DFT results

NaLiTaNbO6 [R3] by SCAN (remark: doubtful: it includes the strain energy of another functional's geometry) -> heat of formation -2.89 eV per atom
alpha-quartz silicon dioxide, (0001) facet, 16.4 Å thick layer by HSE06@PBE -> computed direct band gap 5.791 eV [experimental value: bulk SiO2 (P42/mnm): optical gap = 8.75 eV (single crystal, 290 K, optical absorption threshold)]
CoNiTi2O6 [R3], neutral Ti vacancy (site 2 of 2), 40-atom cell, from the pure elements by GGA-PBEsol (remark: not the ground state; doubtful) -> E_f 7.33 eV
TaNbP2 [Imm2], neutral Va_Ta, periodic cell with 36 atoms by GGA-PBE -> avg. 1NN radial relaxation around the defect (+ outward, − inward) -0.035 angstrom, max. displacement of host atoms 0.073 angstrom
Zn6As3BrCl2 [P31m], (10-10) surface, 18.5 Å film by r²SCAN -> computed band gap 0.66 eV
lithium peroxide [P-62m], neutral Va_Li (site 1 of 2), in the lithium-rich limit, using a cell of 36 atoms by SCAN (remark: doubtful: it includes the strain energy of another functional's geometry) -> E_f 3.89 eV
LiMnVO4 [Cmcm] by r²SCAN (remark: not the ground state) -> largest local magnetic moment (spin contribution) 4.078 Bohr magnetons
HfNbCN [R3m], +1.5% biaxial strain in the (0001) plane by GGA-PBEsol -> unit-cell parameter a 3.211 angstrom, unit cell dimension c 15.41 angstrom
Si3GeO8 [Cmmm], neutral Ge_Si (site 1 of 2), 24-atom host supercell, chemical potentials taken from the elemental phases by SevenNet-l3i5 (machine-learned potential) -> E_f 3.26 eV
CdSnTe3 [R3m], (11-20) facet, 4.4 Å thick layer by r²SCAN -> conduction band minimum below the vacuum level 3.94 eV
Si2CGe [P-4m2], neutral Si_C, periodic cell with 32 atoms by PBE+D3(BJ) -> density of electronic states g(E) within roughly 0.4 eV on either side of the Fermi level 0.173 states/eV per atom
Mn2Al5 [P4/mbm], (100) surface, 13.2 Å film by LDA (remark: doubtful: it includes the strain energy of another functional's geometry) -> surface energy γ 1.91 J/m^2
Bi3Sb3Se4S2 [P3m1], neutral Va_Sb (site 3 of 3), periodic cell with 36 atoms by LDA -> density of electronic states g(E) within roughly 0.4 eV on either side of the Fermi level 0.283 states/eV per atom
Ta3NbS8, atomically thin sheet by LDA -> WF 6.25 eV
Pb5S2Se3 [C2/m], (110) facet, 16.4 Å thick layer by GGA-PBE -> IP 4.68 eV
In2PAs [Cm], Se_P, 25% Se doping, in-plane biaxial strain of -1.5%, (10-10) orientation (pseudocubic {211}) by PBEsol+D3(BJ) -> computed energy of the lowest unoccupied state relative to the highest occupied state 0.000 eV
PtCu2Al6 [P-3m1], Si_Al (next to 1 Cu and 3 Pt), 4.17% Si doping by GGA-PBEsol -> unit-cell parameter a 4.078 angstrom, unit cell dimension c 10.06 angstrom, avg. dopant–NN distance (4 neighbors) 2.457 angstrom, change in average atomic volume -0.509 %
InGaAlP3 [P3m1], (11-20) surface, 4.0 Å film by GGA-PBEsol -> IP 5.70 eV
rock-salt PbTe [Fm-3m], neutral Te interstitial, 32-atom cell, Te-rich by r²SCAN -> E_f 2.47 eV
Ga4Al2P5N [C2], Si substituting for Al, 1 in 6 by r²SCAN -> unit-cell parameter a 5.312 angstrom, lattice constant b 15.68 angstrom, unit cell dimension c 5.293 angstrom, average distance from the dopant site to its nearest neighbor 1.825 angstrom, change in average atomic volume -0.211 %
Cd2Zn3S4Se [R3m] by LDA -> average electron effective mass 0.12 m0
CsRbPtCl6 [F-43m] by MACE-MPA-0 (machine-learned potential) -> transverse acoustic velocity v_T in polycrystalline form 1.293 km s⁻¹, θ_D from the mean sound velocity 133.7 K
C16 Zr2Ni, Fe_Ni, 1 out of 8 by PET-OMat-S (machine-learned potential) -> substitutional energy 0.60 eV
In3Al2GaN6 [Cm] by GGA-PBE -> ρ_calc 5.728 g/cm³, mean nearest-neighbor separation 1.982 angstrom, unit-cell parameter a 12.47 angstrom, lattice constant b 3.344 angstrom, unit cell dimension c 7.943 angstrom, β angle of the conventional unit cell 104.9 degrees
Hf2Mo2SeTe7 [Pm] by rev-vdW-DF2 -> density of electronic states g(E) within roughly 0.4 eV on either side of the Fermi level 0.360 states/eV per atom
FePd [R-3m], (11-20) surface, 5.3 Å film by LDA (remark: doubtful: it includes the strain energy of another functional's geometry) -> surface energy γ 2.39 J/m^2
Sn3H, sheet, with F for the outermost H by r²SCAN (remark: doubtful: the k-points may have missed a band edge, or a crossing of bands) -> IP 7.03 eV
InGa3O6 [Cm] by GGA-PBE -> unit-cell parameter a 12.80 angstrom, lattice constant b 3.177 angstrom, unit cell dimension c 6.010 angstrom
lonsdaleite (C) [P63/mmc], (10-10) surface, 13.1 Å film, hydrogen-capped by r²SCAN -> conduction band minimum below the vacuum level 0.50 eV
Ga2AlN3 [Cmc2_1], neutral Va_N (site 2 of 3), periodic cell with 24 atoms by GGA-PBEsol -> avg. 1NN radial relaxation around the defect (+ outward, − inward) -0.064 angstrom, max. displacement of host atoms 0.086 angstrom
Ga2AlSb3 [Cm] by GGA-PBEsol -> computed band gap 0.22 eV
Li4Ag2BiSb [P-4m2] by LAK -> computed band gap 0.00 eV